First-principles data

Ti2HgC2 in P4mm, -0.75% uniaxial strain along [110] by LDA -> density of states within about 0.2 eV of the Fermi energy 0.291 states/eV per atom
thortveitite-type In2Ge2O7 in C2/m, -0.8% uniaxial strain along [100] by GGA-PBE -> maximum distance from In to its first-shell neighbors 2.238 Å, ⟨ε<sub>⊥</sub>⟩ 0.304 %
GeHfRh in P-62m, no. 189, +1% strain applied along the [0001] axis by GGA-PBE -> density of states within about 0.2 eV of the Fermi energy 0.652 states/eV per atom, total energy per atom referenced to zero strain 0.689 meV atom⁻¹, σ<sub>uniaxial</sub> (tensile > 0) 1.209 GPa
ordered Sn<sub>0.5</sub>Ge<sub>2</sub>Si<sub>0.5</sub>N<sub>4</sub> in C2/m, no. 12, (010) plane strained biaxially by -1.2% by GGA-PBE -> reciprocal of the direction-averaged inverse hole effective mass 0.803 m_e, total energy per atom referenced to zero strain 5.328 meV atom⁻¹, mean in-plane normal stress in the tension-positive convention -6.258 GPa
BiSbSnTe<sub>4</sub> in R3m, no. 160 by rVV10 (remark: doubtful: the gap is so narrow that the bands may be inverted) -> reciprocal of the direction-averaged inverse hole effective mass 0.080 m_e
Ba<sub>2</sub>BiO<sub>6</sub>Ta in P4/mmm, no. 123 by GGA-PBE -> volume per atom 16.3 A^3/atom
Hf<sub>2</sub>O<sub>6</sub>PbSr in P4/mmm, no. 123 by GGA-PBEsol -> volume per atom 13.9 A^3/atom
TiSi in P63/mmc by r²SCAN -> volume per atom 17.1 A^3/atom
ClFNa<sub>2</sub> in R-3m, no. 166 by GGA-PBEsol (remark: without LO-TO splitting) -> highest phonon wavenumber at q = 0 (without LO–TO splitting) 249 cm⁻¹
ordered In<sub>0.5</sub>Ga<sub>0.5</sub>N in Cm, no. 8, -1.5% strain applied along the [001] axis by GGA-PBEsol -> volume per atom 13.2 A^3/atom
Cu<sub>2</sub>MgO<sub>4</sub>Ti in C2/m, no. 12, (100) plane strained biaxially by +2% by GGA-PBE -> conduction-band effective mass 0.96 m_e
PbSb<sub>2</sub>Te<sub>4</sub> in I-4m2, no. 119 by B3LYP -> calculated energy gap 0.00 eV
Cl<sub>2</sub>CrGaS<sub>2</sub> in Pmm2, no. 25 by rev-vdW-DF2 -> volume per atom 20.3 A^3/atom
Ni<sub>6</sub>SbTe<sub>2</sub> in I4mm, no. 107, +3.38% shear deformation between [001] and [100] by GGA-PBEsol -> density of states within about 0.2 eV of the Fermi energy 0.707 states/eV per atom, total energy per atom referenced to zero strain 3.066 meV atom⁻¹, shear component of the stress tensor 1.929 GPa
Al2SeS in P-6m2 by PET-MAD-S 1.6+D3(BJ) (machine-learned potential) -> single-crystal elastic constant C44 12.62 GPa
FeMn2F10 in Pc by PBE+U -> magnetic moment per atom 0.92 μ_B/atom
AgAu<sub>2</sub>Sn in P-6m2, no. 187 by MS2 -> density of states within about 0.2 eV of the Fermi energy 0.497 states/eV per atom, mean Fermi velocity ⟨v<sub>F</sub>⟩ 8.147 10⁵ m/s
GaIn3N4 in P-43m by r²SCAN0 -> calculated energy gap 1.93 eV
ordered VW<sub>0.5</sub>Mo<sub>0.5</sub>Te<sub>4</sub> in Pmm2, no. 25, (010) plane strained biaxially by -1.5% by rev-vdW-DF2 (remark: doubtful) -> density of states within about 0.4 eV of the Fermi energy 0.560 states/eV per atom, total energy per atom referenced to zero strain 4.928 meV atom⁻¹
ordered IrGe<sub>0.5</sub>Si<sub>0.5</sub> in Pmn2<sub>1</sub>, no. 31 by SCAN -> density of states within about 0.2 eV of the Fermi energy 0.490 states/eV per atom
hexagonal WSi2 in P6222, -2.4% biaxial strain in the (0001) plane by GGA-PBE -> ε<sub>⊥</sub> (normal to the (0001) plane) 1.781 %
Ag<sub>5</sub>Sr<sub>2</sub>Zn<sub>5</sub> in P6mm, no. 183 by PET-OMat-S (machine-learned potential) (remark: without LO-TO splitting) -> highest phonon wavenumber at q = 0 (without LO–TO splitting) 199 cm⁻¹
Ge<sub>2</sub>O<sub>6</sub>Zr in Immm, no. 71 by GGA-PBEsol -> E<sub>f</sub> -1.86 eV atom⁻¹
Al<sub>7</sub>CoTi<sub>4</sub> in Imm2, no. 44, (001) plane strained biaxially by -1.5% by AM05 -> volume per atom 14.7 A^3/atom
2H-AgGaO2 in P63/mmc by rSCAN -> calculated energy gap 0.94 eV [experiment: AgGaO2 (3-layer polytype, R-3m): band gap = 2.5 eV (powder, diffuse reflectance)]
ordered KCl<sub>0.5</sub>Br<sub>0.5</sub> in R-3m, no. 166, (0001) plane strained biaxially by +1% by r²SCAN -> conduction-band effective mass 0.42 m_e
CSi<sub>5</sub>Sn<sub>2</sub> in Pm, no. 6 by PET-OMat-S (machine-learned potential) (remark: without LO-TO splitting) -> highest phonon wavenumber at q = 0 (without LO–TO splitting) 668 cm⁻¹
Be12Fe in I4/mmm by LAK -> density of states within about 0.4 eV of the Fermi energy 0.183 states/eV per atom
FLaMg<sub>2</sub>Te<sub>3</sub> in P-6m2, no. 187, (0001) plane strained biaxially by +1.6% by GGA-PBEsol -> volume per atom 25.3 A^3/atom
IrO<sub>3</sub>Ti in R3c, no. 161 by BLYP -> magnetic moment per atom 0.19 μ_B/atom
ordered K<sub>0.4</sub>Na<sub>0.6</sub>Cl in I4/mmm, no. 139 by GGA-PBEsol -> volume per atom 25.7 A^3/atom
O<sub>6</sub>TeW in P4mm, no. 99 by MACE-MPA-0 (machine-learned potential) -> G<sub>Hill</sub> 111.9 GPa, polycrystalline Young's modulus (Hill) 276.4 GPa, single-crystal elastic constant C11 326.9 GPa, single-crystal elastic constant C12 197.1 GPa, single-crystal elastic constant C13 12.32 GPa, single-crystal elastic constant C33 470.2 GPa